Computed values

V2Pt9Zn [P4/mmm, no. 123], neutral Vac_Pt (site 1 of 4), 48 atoms/cell
functional: DFT-r2SCAN
near-Fermi-level density of states (DOS, window half-width ≈ 0.4 eV): 0.772 states/eV per atom
spin polarization near the Fermi level: 37.69 %
total spin magnetic moment of the cell: 7.173 μB
maximum site-projected spin moment: 1.342 μB

HfFe4Pd [F-43m], neutral Pd-on-Hf antisite, 24-atom cell
functional: DFT-HSE06
near-Fermi-level density of states (DOS, window half-width ≈ 0.4 eV): 0.482 states/eV per atom
spin polarization near the Fermi level: -45.07 %
total spin magnetic moment of the cell: 43.43 μB
maximum site-projected spin moment: 3.016 μB

Mn3Ge [P63/mmc]
functional: DFT-PBEsol
near-Fermi-level density of states (DOS, window half-width ≈ 0.4 eV): 1.237 states/eV per atom
spin polarization near the Fermi level: 39.25 %
maximum site-projected spin moment: 1.461 μB
observed: ordered moment = 2.5 μB (for Mn, roughly, at 100 K, by neutron diffraction, on a powder)

NbAu2 [P6/mmm], Re substituting for Au, 8.33% Re
functional: DFT-PBEsol
near-Fermi-level density of states (DOS, window half-width ≈ 0.4 eV): 0.542 states/eV per atom

CuAsSe [Pnma], Si substituting for As, 1 in 8
functional: r2SCAN+SOC
near-Fermi-level density of states (DOS, window half-width ≈ 0.4 eV): 0.191 states/eV per atom

Y8AuGe5 [I-4, no. 82], As_Ge (site 1 of 2), 1 of 10 replaced
functional: OFR2
near-Fermi-level density of states (DOS, window half-width ≈ 0.4 eV): 0.546 states/eV per atom

Ta3CrAl2C2 [P3m1, no. 156], neutral Al_Ta (site 3 of 3), 32 atoms/cell
functional: DFT-HSE06
near-Fermi-level density of states (DOS, window half-width ≈ 0.4 eV): 0.271 states/eV per atom

TiS [P-6m2]
functional: DFT-r2SCAN
near-Fermi-level density of states (DOS, window half-width ≈ 0.4 eV): 0.271 states/eV per atom

Ti2NiAl [P4/mmm, no. 123]
functional: BLYP
near-Fermi-level density of states (DOS, window half-width ≈ 0.4 eV): 1.094 states/eV per atom

TiCoAl [I4mm, no. 107], neutral V_Co, 27 atoms/cell
functional: rMS-RPBEl
near-Fermi-level density of states (DOS, window half-width ≈ 0.4 eV): 0.910 states/eV per atom

MgTi4InC2 [P-6m2]
functional: DFT-HSE06
near-Fermi-level density of states (DOS, window half-width ≈ 0.4 eV): 0.372 states/eV per atom

Ca3Ag3Ga [P-1, no. 2], Cd_Ga, 1 of 4 replaced
functional: DFT-PBEsol
near-Fermi-level density of states (DOS, window half-width ≈ 0.4 eV): 0.572 states/eV per atom

SrGe2P2 [R-3m, no. 166], C_P, 1 of 14 replaced
functional: optB88-vdW
near-Fermi-level density of states (DOS, window half-width ≈ 0.4 eV): 0.111 states/eV per atom

LiBa3Ru2O9 [P-3m1, no. 164]
functional: DFT-PBEsol
near-Fermi-level density of states (DOS, window half-width ≈ 0.4 eV): 0.600 states/eV per atom

delafossite PdCoO2 [R-3m, no. 166], Rh_Pd, with 25% rhodium
functional: N12
near-Fermi-level density of states (DOS, window half-width ≈ 0.4 eV): 0.432 states/eV per atom

Nb2CuC [P63/mmc]
functional: r2SCAN+D3(BJ)-ATM
near-Fermi-level density of states (DOS, window half-width ≈ 0.4 eV): 0.621 states/eV per atom